Formula  Symmetry  Case  Method  Remark  Result  experiment
WTiNb2O8  Cm  -  PET-OMat-S (machine-learned potential)  -  bulk modulus 150 GPa  -
Si2GeC3  #8  Cm ordered phase, 36% dissimilar pairs  r2SCAN  -  energy relative to the Cm order with 50% unlike pairs 5.126 meV/atom  -
Y7LuC3N  R3m  at 4.5 GPa  PET-OMat-S (machine-learned potential)  -  volume 20.7 Å³ per atom  -
delafossite PtCoO2  -  -  HISS  -  computed band gap 0.00 eV  band gap 0 eV (delafossite 3R, metallic, no gap)
Pb2BeZnSe4  #47  -  r2SCAN  -  density of states within about 0.2 eV of the Fermi level 0.250 states/eV per atom  -
AgIn3As2S2  P-4m2  -  BEEF-vdW  without LO-TO splitting  highest zone-center phonon frequency 264 cm⁻¹  -
CaRhIn  #62  -  MACE-MPA-0 (machine-learned potential)  -  volume 22.4 Å³ per atom  -
PbCa3S4  #65  -  LDA  -  computed smallest direct gap 2.403 eV  -
VPb  #198  -  PBEsol  doubtful: the cell is unstable against strain in DFT  elastic constant C11 183.0 GPa; elastic constant C12 82.43 GPa; elastic constant C44 -1.12 GPa  -
HgPbF6  #148  -  SevenNet-0 (machine-learned potential)  doubtful: it relaxed to a cell whose proportions differ from the given one's by over 8%  volume 17.9 Å³ per atom  -
Ir2Sn2SeS  #7  -  HSE06  doubtful  hole mass (harmonic mean over directions) 0.351 m_e  -
SrPb2Te3  #71  -  PET-OMat-S (machine-learned potential)  -  bulk modulus 36 GPa  -
BaTiSb2  #63  -  OFR2  -  volume 30.6 Å³ per atom  -
WNb3S7Te  #6  (001) plane strained biaxially by -1.2%  r²SCAN+rVV10  -  volume 19.9 Å³ per atom  -
Ru2CoNiAl4  #119  -  SevenNet-0 (machine-learned potential)  -  volume 12.8 Å³ per atom  -
MoPt7  P-6m2  -  EAM (force field)  -  bulk modulus 250 GPa  -